DFT results

compound & space group & case & theory & remark & result & expt. \\
\hline
CoAl$_{3}$ & #221 & -1.2% uniaxial strain along [111] & SCAN & doubtful & Fermi velocity averaged over the Fermi surface 5.956 10⁵ m/s & - \\
norsethite BaMgC$_{2}$O$_{6}$ & #167 & - & GGA-PBE & - & E$_{form}$ -2.20 eV/atom & formation enthalpy = -2351 kJ/mol, or -2.437 eV/atom (298.15 K, temperature dependence of the solubility product) \\
SnSeTe & #156 & - & DFT-LDA & - & DOS within ~0.2 eV of E$_{F}$ 0.492 states/eV per atom; Fermi velocity averaged over the Fermi surface 6.113 10⁵ m/s & - \\
ordered Sn$_{0.125}$Si$_{0.875}$C & #8 & -1% biaxial strain in the (001) plane & GGA-PBEsol & - & calculated bandgap 0.79 eV & - \\
FeMn$_{2}$CGa & #123 & - & PET-OMat-S (machine-learned potential) & - & E$_{form}$ -0.15 eV/atom & - \\
rocksalt sodium bromide & #225 & - & PET-OMAD-S+D3(BJ) (machine-learned potential) & - & cell volume per atom 24.5 Å^3/atom & volume = 26.65 Å³/atom (305 K, diffraction) \\
Cd3Zn2O5 & R-3m & +2% uniaxial strain along [0001] & PW91 & doubtful & DOS within ~0.2 eV of E$_{F}$ 0.023 states/eV per atom & - \\
ordered Hf$_{0.5}$Ti$_{0.5}$TaO$_{4}$ & #35 & - & PW91 & - & net magnetic moment μ 0.13 μ_B/atom & - \\
Pd$_{3}$AuInSn & #156 & - & LAK & - & E$_{form}$ -0.38 eV/atom & - \\
GeZr4O10 & I4/mmm & at 4 GPa & GGA-PBEsol & - & cell volume per atom 10.4 Å^3/atom & - \\
Li2BiSbS4 & Pmma & - & GGA-PBEsol & - & cell volume per atom 20.8 Å^3/atom & - \\
ordered Si$_{0.5}$Ge$_{0.5}$ & #8 & +1% biaxial strain in the (001) plane & CHGNet 0.3.0 (machine-learned potential) & - & strain-induced change in total energy 0.754 meV atom⁻¹; average in-plane stress (tensile positive) 0.563 GPa & - \\
CrPO$_{4}$ (chromium orthophosphate) & - & free-standing 2D crystal & HSE06 hybrid DFT & - & net magnetic moment μ 0.50 μ_B/atom & - \\
HfO (hafnium(II) oxide) & #225 & on the lattice of HfC & GGA-PBEsol & - & DOS within ~0.2 eV of E$_{F}$ 0.498 states/eV per atom; Fermi velocity averaged over the Fermi surface 7.355 10⁵ m/s & - \\
TaNbO5 & Pmc21 & - & GGA-PBEsol & - & m$_{e}$* 0.74 m0 & - \\
ordered KTa$_{0.5}$Nb$_{0.5}$O$_{3}$ & #225 & - & r2SCAN meta-GGA & - & cell volume per atom 12.7 Å^3/atom & - \\
ordered SrZr$_{0.5}$Ti$_{0.5}$O$_{3}$ & #38 & - & GGA-PBE & doubtful: it includes the strain energy of another functional's geometry & E$_{form}$ -3.19 eV/atom & - \\
RbCuMnN$_{2}$ & #115 & - & vdW-DF-cx & - & net magnetic moment μ 0.58 μ_B/atom & - \\
Fe$_{4}$TeSO$_{12}$ & #65 & - & HSEsol & - & calculated bandgap 0.00 eV & - \\
α-quartz GeO2 & P3221 & at 4.5 GPa & AM05 & - & cell volume per atom 12.6 Å^3/atom & GeO2 (P3121) at ambient pressure: volume = 13.54 Å³/atom (298 K, diffraction) \\
CoV$_{2}$ & #225 & - & GGA-PBEsol & - & cell volume per atom 13.8 Å^3/atom & - \\
LaCoF$_{6}$ & #132 & - & r2SCAN meta-GGA & - & largest atomic spin magnetic moment 3.250 μ_B & - \\
Rb4Au7Sn2 & R-3m & - & PET-OMat-S (machine-learned potential) & - & cell volume per atom 31.8 Å^3/atom & volume = 29.88 Å³/atom (diffraction) \\
ScMgTe2I & I-4m2 & - & GGA-PBEsol & - & E$_{form}$ -0.89 eV/atom & - \\